DFT results

HSE06+D3 run on C4H20Cl6Ir2O6 [P-1], at 2 GPa finished: volume = 10.1 Å³ per atom
PET-MAD-S 1.6+D3(BJ) (machine-learned potential) run on monoclinic NaTaI6 [#12], +2% biaxial strain parallel to (010) finished: volume = 39.0 Å³ per atom
r²SCAN run on Sn4Pb [P-3m1] finished: volume = 28.1 Å³ per atom
SevenNet-l3i5 (machine-learned potential) run on tetragonal Yb2PdAuSb2 [#115] finished: volume = 24.9 Å³ per atom
HSE06 run on cubic LuNiZn4 [#216] finished: volume = 15.7 Å³ per atom
PBEsol run on monoclinic Ta2NiAs [#11] finished: volume = 15.0 Å³ per atom
optPBE-vdW run on tetragonal SrCrO2 [#123] finished: volume = 13.8 Å³ per atom
rSCAN run on SiGe4C3 [I-42m], +1.5% biaxial strain in the (100) plane finished: volume = 14.3 Å³ per atom
EAM (force field) run on tetragonal Cu4PtAl5 [#123] finished: volume = 14.8 Å³ per atom
N12 run on cubic Zr3AlC [#221], -1% biaxial strain parallel to (001) finished: volume = 17.6 Å³ per atom
PET-OMat-S (machine-learned potential) run on rhombohedral Pb7SSe5Te [#160] finished: volume = 30.3 Å³ per atom
r²SCAN run on β-Y2NCl3 finished: volume = 22.9 Å³ per atom [experimental value: volume 21.86 Å³/atom (diffraction)]